DFT results

When Pb2ZrSnO6 (lead zirconium tin oxide) (space group P4mm) (under biaxial strain of -2.25% in the (100) plane) is calculated with PBE, the theoretical smallest direct gap is 2.512 eV.

When Hf2ZrTiO8 (hafnium zirconium titanium oxide) (space group P1) is calculated with PBEsol, the cell length a is 5.031 Å, the length of lattice vector b is 5.096 Å, the unit-cell parameter c is 5.234 Å, the volumetric mass density is 7.832 g/cc and the average nearest-neighbor distance is 2.006 Å.

We ran RPBE on MgZn2O3 (magnesium zinc oxide) (space group P3m1) and found that its cell volume per atom is 12.7 Å³/atom.

We ran PET-MAD-S 1.6 (machine-learned potential) on Pb3S2Se (space group Immm) (-0.75% uniaxial strain along [100]) and found that its strain energy is 0.246 meV per atom and its axial stress under uniaxial loading (tensile positive) is -0.378 GPa.

We ran GLLB-SC on In3GaP4 (space group Amm2) and found that its electron effective mass is 0.10 m₀.

We ran PET-OMAD-S (machine-learned potential) on Pt3Pb2TeS (space group R3m) (-0.5% uniaxial strain along [0001]) (remark: doubtful: it relaxed to a cell whose proportions differ from the given one's by over 8%) and found that its strain energy is 0.074 meV per atom and its axial stress under uniaxial loading (tensile positive) is -0.192 GPa.

When GeSnS3Se (space group P3m1) is calculated with PET-OMAD-S+D3(BJ) (machine-learned potential) (remark: without LO-TO splitting), the top zone-centre optical mode is 368 cm^-1.

When wurtzite tin carbide (+1.5% biaxial (0001) strain at constant perpendicular cell length) is calculated with PBE0@PBE, the theoretical smallest direct gap is 1.976 eV.

When Ga3PAs2 (space group P3m1) (P = 4 GPa) is calculated with PBE, the cell volume per atom is 21.5 Å³/atom.

When SnMgS2 (tin magnesium sulfide) (space group P4mm) is calculated with rev-vdW-DF2, the volumetric mass density is 3.520 g/cc, the average nearest-neighbor distance is 2.552 Å, the cell length a is 4.908 Å, the unit-cell parameter c is 4.056 Å and the avg. NN distance at the Mg site (4 neighbors) is 2.471 Å.

We ran LDA on BiGaTa2Se8 (space group P2) (remark: doubtful: it includes the strain energy of another functional's geometry) and found that its enthalpy of formation is -0.51 eV/atom.

When ScInN2 (space group R-3m) (-1.2% biaxial strain in the (0001) plane) is calculated with PBEsol, the cell length a is 3.213 Å, the unit-cell parameter c is 15.68 Å, the volumetric mass density is 6.676 g/cc, the average nearest-neighbor distance is 2.250 Å, the minimum distance from N to its nearest neighbors is 2.231 Å and the distance from N to its farthest first-shell neighbor is 2.308 Å.

We ran PET-OMAD-S (machine-learned potential) on VWCAs (space group R3m) and found that its cell volume per atom is 12.5 Å³/atom.

When GaAlNSb (space group P-6m2) is calculated with r2SCAN, the theoretical electronic band gap is 0.00 eV.

When Pt2Pd3Ge2Si3 (space group P3m1) is calculated with PBEsol, the average DOS within approximately ±0.2 eV of the Fermi level is 0.382 states/eV per atom.

When WSeTe (space group P3m1) (at 2 GPa) is calculated with PBE+D3(BJ), the electronic density of states at the Fermi level N(EF) is 0.300 states/eV per atom and the ⟨vF⟩ is 3.663 10⁵ m/s.

We ran PET-OMat-S (machine-learned potential) on ScInGaN3 (scandium indium gallium nitride) (space group C2/c) and found that its enthalpy of formation is -0.51 eV/atom.

When CdZnSSe (space group P3m1) (under biaxial strain of -1% in the (0001) plane) is calculated with HSE06@PBE, the theoretical electronic band gap is 2.00 eV. When Cd0.5Zn0.5S0.5Se0.5 (wurtzite, P63mc) is measured, the band gap is 2.43 eV (film, 300 K, optical transmission).

We ran optB86b-vdW on Si3CO8 (space group C2/m) and found that its theoretical electronic band gap is 3.16 eV.

When Li4CaSe2I2 (space group P4/mmm) (on the lattice of Li4SrSe2I2) is calculated with PBEsol (remark: without LO-TO splitting), the top zone-centre optical mode is 406 cm^-1.

We ran PBEsol on Ga7BP8 (space group Pm) (at the lattice parameters of Ga7BAs8) (remark: without LO-TO splitting) and found that its top zone-centre optical mode is 531 cm^-1.

When MgMnTe2 (magnesium manganese telluride) (space group Pmn21) is calculated with LDA (remark: not the ground state), the max. atomic spin moment ms is 4.161 μB.

We ran HSE06@PBE on HfSi3O8 (space group C2/m) (+0.75% [010]/[100] shear strain) and found that its theoretical electronic band gap is 5.51 eV.

When ordered ZnSe0.5Te0.5 (space group R3m) (under biaxial strain of +1.5% in the (0001) plane) is calculated with PBEsol (remark: without LO-TO splitting), the top zone-centre optical mode is 210 cm^-1.